First-principles data

C5FeO5 (space group C2/c) (under an applied pressure of 0.5 GPa) was studied in r2SCAN+D3(BJ) (remark: doubtful), where its hole mass (harmonic mean over directions) equals 6.019 m_e. Within GGA-PBEsol, BeSeTeZn (space group Pmm2) (-2% biaxial strain parallel to (010)) (remark: doubtful) is found to have a mean electronic relative permittivity of 7.669 and a long-wavelength refractive index (mean over directions) of 2.769. Within r2SCAN+rVV10, Cl6Ge2Pb (space group C2/m) (-1% uniaxial deformation along [100]) is found to have a volume of 31.1 Å³ per atom. Fe4NbRh (space group F-43m) (up-up-down-down spin configuration) was studied in GGA-PBEsol, where its mean distance to the nearest neighbour equals 2.470 Å. Within GGA-PBEsol, Ti2C (space group P-3m1) is found to have a bulk modulus of 141 GPa. Br6CsPb2Rb (space group P4/mmm) (under +2.4% shear between [110] and [001]) was studied in GGA-PBEsol, where its theoretical smallest direct gap equals 1.404 eV. Within r²SCAN, Y3HfZn2Al6 (space group R3m) (on the lattice of HfSc3Zn2Al6) is found to have a mean distance to the nearest neighbour of 2.749 Å and a mean distance from the Y site to its 16 nearest neighbours of 3.137 Å. Within SevenNet-0 (machine-learned potential), H6LaNaRu (space group F-43m) is found to have a shear modulus (Hill average) of 18.36 GPa, a Young's modulus (Hill average) of 48.67 GPa, an elastic constant C11 of 68.88 GPa, an elastic constant C12 of 35.16 GPa, an elastic constant C44 of 19.44 GPa and a Poisson's ratio (Hill average) of 0.325. H3LiO2 (space group C2/m) (-0.75% biaxial strain parallel to (001)) was studied in LDA, where its volume equals 6.7 Å³ per atom. Measurements on unstrained H3LiO2 (C2/m) find a volume of 7.59 Å³/atom (diffraction). RhW5 (space group P4/mmm) was studied in SevenNet-0 (machine-learned potential), where its formation energy equals -0.09 eV per atom. AuI4Li3 (space group Amm2) was studied in HSE, where its formation energy equals -1.09 eV per atom. Within HSE, BaMn2F6 (space group P-31m) is found to have a theoretical band gap of 4.63 eV. rhombohedral La2MnNiO6 was studied in r²SCAN, where its volume equals 11.5 Å³ per atom. Within GGA-PBEsol, PbS3Se2Zn4 (space group I-4m2) is found to have a theoretical smallest direct gap of 1.421 eV. Within r²SCAN, AlLaNi (space group P-62m) (+0.8% biaxial strain parallel to (0001)) is found to have a strain normal to the (0001) plane of -0.799 %. Within HSE, Ag2As4Mg2Sr3 (space group P-3m1) is found to have a theoretical smallest direct gap of 0.788 eV and a hole mass (harmonic mean over directions) of 0.129 m_e. AuCo4Cu5Hf6 (space group Amm2) (under an applied pressure of 16 GPa) was studied in r²SCAN, where its lattice constant a equals 6.185 Å, its lattice constant b equals 11.34 Å, its lattice constant c equals 6.473 Å, its density equals 13.32 g/cm³, its mean distance to the nearest neighbour equals 2.492 Å and its shortest distance from Cu to its first shell of neighbours equals 2.484 Å. Within GGA-PBEsol, AlBaFGe (space group P4/nmm) is found to have a volume of 21.6 Å³ per atom. Within GGA-PBEsol, Ag2Ca3In (space group P4/mmm) (remark: doubtful) is found to have a density of states within about 0.2 eV of the Fermi level of 0.675 states/eV per atom, a shear modulus (Hill average) of 21.51 GPa, an elastic constant C11 of 59.88 GPa, an elastic constant C12 of 28.52 GPa, a Poisson's ratio (Hill average) of 0.277 and a longitudinal speed of sound in a polycrystal of 3.752 km/s. ordered ZnS0.5Se0.5 (space group P3m1) was studied in SevenNet-l3i5 (machine-learned potential), where its volume equals 22.0 Å³ per atom. Within HSE, scheelite-type CaMoO4 (+1.6% biaxial strain parallel to (100)) is found to have a lattice constant c of 11.65 Å, a density of 4.129 g/cm³, a mean distance to the nearest neighbour of 1.885 Å, a shortest distance from Ca to its first shell of neighbours of 2.483 Å, a longest distance from Ca to its first shell of neighbours of 2.509 Å and a strain normal to the (100) plane of -1.223 %. Experiment gives unstrained CaMoO4 (I41/a) a = 5.23, c = 11.44 Å and a density of 4.35 g/cm³. Within vdW-DF-C09, Fe2Pt3Ni2 (space group Cm) is found to have a theoretical band gap of 0.00 eV. AlAgMo2O8 (space group P-3m1) (on the lattice of ScAgMo2O8) was studied in HSE (remark: doubtful), where its hole mass (harmonic mean over directions) equals 3.592 m_e. C14H16Cu2N8S4 (space group P-1) (under an applied pressure of 0.5 GPa) was studied in MN15, where its net magnetic moment equals 0.05 μB per atom. Within r²SCAN, Al3Ga2Hg3Pd (space group P-62m) (cell parameters taken from Mg3PdGa2Al3) is found to have a density of states within about 0.2 eV of the Fermi level of 0.342 states/eV per atom, an elastic constant C11 of 113.8 GPa, an elastic constant C12 of 115.9 GPa, an elastic constant C13 of 93.41 GPa, an elastic constant C33 of 117.5 GPa and an elastic constant C44 of -4.65 GPa. Within r²SCAN, AgNiPt2Si4 (space group Pm) (+1.5% biaxial strain parallel to (001)) is found to have a density of states within about 0.2 eV of the Fermi level of 0.311 states/eV per atom, an energy relative to the unstrained cell of 3.934 meV/atom and a mean in-plane stress, positive in tension of 2.809 GPa. Within PBEsol+SOC, Fe2Si (space group P-3m1) (spins ferromagnetic) is found to have a density of states within about 0.4 eV of the Fermi level of 0.687 states/eV per atom, a largest spin moment on one atom of 2.519 μB and a largest orbital moment on one atom, in size of 0.044 μB. Within HSE06+BSE, AsFeO4 (space group C2) is found to have a binding energy of the lowest direct exciton of 1.474 eV, an energy of the lowest bright exciton of 3.285 eV and a refractive index at 589 nm with excitons of 1.815. RhScSn (space group Pnma) was studied in GGA-PBEsol, where its lowest optical phonon at the zone centre (negative if imaginary) equals 60.54 cm⁻¹. Cs2F6Mo (space group P-3m1) was studied in GGA-PBEsol, where its net magnetic moment equals 0.22 μB per atom. Ti7W5 (space group Cmmm) (+3% (001) biaxial strain, out-of-plane dimension fixed) was studied in GGA-PBEsol, where its density of states within about 0.4 eV of the Fermi level equals 1.443 states/eV per atom, its energy relative to the unstrained cell equals 30.67 meV/atom and its mean in-plane stress, positive in tension equals 10.01 GPa. Within GGA-PBEsol, GePtV (space group P21/m) is found to have an elastic Debye temperature of 346.2 K.